DFT results

We ran GGA-PBEsol on NaMo6Se8 (R-3) (at 4 GPa) and found that its cell volume per atom is 19.0 Å³ per atom. Experiment gives NaMo6Se8 (R-3) at ambient pressure a volume of 20.66 Å³/atom (300 K, diffraction).

We ran GGA-PBEsol on ordered Ga0.25Al0.75P0.75As0.25 (No. 160) (uniaxial strain ε = +3% along [0001]) and found that its cell volume per atom is 21.3 Å³ per atom.